DFT-PBEsol gives MgY3N (space group Pm-3m) a lattice parameter a of 4.823 Å, a density of 4.515 g/cc and a mean nearest-neighbour (NN) spacing of 2.611 Å.
DFT (r2SCAN) predicts that MnGa (space group Cmcm) has a cell volume per atom of 14.7 Å³/atom.
r2SCAN+D3(BJ) gives PSeBr (space group R3m) an electron band mass of 0.49 m0.
BLYP predicts that Al5As4Sb (space group I-4) has a hole effective mass (harmonic mean over directions) of 0.243 m0.
PET-OMAD-S (machine-learned potential) predicts that In5B2AsSb6 (space group R3m) has a C44 of 16.95 GPa, a ν (Hill average) of 0.327, a HV (empirical estimate) of 2.993 GPa, a longitudinal sound velocity vl (polycrystalline) of 3.636 km s⁻¹, a polycrystalline shear wave velocity of 1.843 km s⁻¹ and a Debye temperature from elastic constants of 201.4 K.
hybrid DFT (HSE06) gives Sn2TaNbO7 (space group Cm) (uniaxially strained by +3% along [001]) a calculated minimum vertical band gap of 2.819 eV.
hybrid DFT (HSE06) predicts that MoNiAl2 (space group Fm-3m) (+1% equibiaxial strain in (001)) has a calculated band-gap energy of 0.00 eV.
As measured, Mg2GeO4 (Fd-3m) has a volume of 10.01 Å³/atom (diffraction). HISS gives Mg2GeO4 (space group Imma) a cell volume per atom of 10.1 Å³/atom.